formula	space group	system	functional	remark	result	experiment
Hf3PbO8	Immm	-3% biaxial strain in the (001) plane	HSE06	-	calculated minimum direct band gap 3.534 eV	-
KClF6	R-3	-	r2SCAN+D3(BJ)	-	calculated minimum direct band gap 3.604 eV	-
ordered Ti0.25Zr0.75S0.25Se1.75	P3m1	+1% biaxial strain in the (0001) plane, other dimensions held	HSE06+D3	-	calculated minimum direct band gap 0.956 eV; E_strain 2.187 meV/atom; mean in-plane stress σ_∥ (positive = tensile) 1.384 GPa	-
NaLi3B2F10	C2/m	+0.5% biaxial strain in the (001) plane	evGW0@r2SCAN	-	calculated minimum direct band gap 12.68 eV	-
InAl5Sb6	P3m1	-	r2SCAN+SOC	-	calculated minimum direct band gap 0.752 eV	-
double perovskite NaLa2TaO6	-	+2% uniaxial strain along [100]	HSE06	-	calculated minimum direct band gap 5.846 eV	-
InHI	Immm	-	HSE06	-	calculated minimum direct band gap 2.119 eV	-
ordered Cs3Au2Br0.5Cl0.5	I4/mmm	-	HSE06	-	calculated minimum direct band gap 2.171 eV	-
Ba3Sc2Cu2O5S2	I4/mmm	-2.25% uniaxial strain along [001], other dimensions held	HSE06	-	calculated minimum direct band gap 2.964 eV	unstrained Ba3Sc2Cu2O5S2 (I4/mmm): band gap 3.27 eV (powder, diffuse reflectance)
ordered IrPTe0.75S0.25	R3	+3% biaxial strain in the (0001) plane	HSE06	-	calculated minimum direct band gap 2.076 eV; E_strain 29.14 meV/atom; mean in-plane stress σ_∥ (positive = tensile) 8.442 GPa	-
SiC	P42/mnm	-3% uniaxial strain along [100]	GW (G0W0@r2SCAN)	-	calculated minimum direct band gap 3.654 eV	unstrained SiC (3C, F-43m): smallest direct gap 6.0 eV (298 K)
calcium perrhenate (CaRe2O8)	P-3m1	-	DD-RSH-CAM	-	calculated minimum direct band gap 7.847 eV	-
Rb3BrI2	P-3m1	on the lattice of K3BrI2	HSE06	-	calculated minimum direct band gap 5.054 eV	-
Pb2OSe	I-42d	-	HSE06	-	calculated minimum direct band gap 0.705 eV; directionally averaged hole effective mass (harmonic mean) 0.590 m₀	-
Y3GaO6	Cmc2_1	-	DD-r2SCANH+SOC	-	calculated minimum direct band gap 6.787 eV	band gap 5.49 eV (powder, UV-visible absorption)
Hg2Ge2P3As	C2	-	mBEEF	-	calculated minimum direct band gap 0.164 eV	-
Sc2AlF9	P-3m1	-	DD-r2SCANH	-	calculated minimum direct band gap 13.52 eV	-
cubic rubidium hexafluorogermanate	-	-	HSE06@PBE	-	calculated minimum direct band gap 8.654 eV	-
Rb2PdHg2Cl8	C2/m	+2.25% shear strain between [010] and [001]	HSE12	-	calculated minimum direct band gap 3.920 eV	-
MgZn5Te6	P3m1	+1.6% biaxial strain in the (10-10) plane, other dimensions held	HSE06	-	calculated minimum direct band gap 2.061 eV	-
indium niobate (InNbO4)	P2_12_12	-	DD-r2SCANH	-	calculated minimum direct band gap 4.344 eV	-
BaCaBeSb2	Cmc2_1	-1.6% biaxial strain in the (100) plane	PBEsol	doubtful: the gap is so narrow that the bands may be crossed or inverted	calculated minimum direct band gap 0.233 eV	-
ordered Sc0.2In0.8N	I-4m2	-	DD-PBE0	-	calculated minimum direct band gap 1.116 eV	-
CaSbO2Cl	P21/m	+2% biaxial strain in the (001) plane	GW (G0W0@HSE06)	-	calculated minimum direct band gap 5.860 eV	-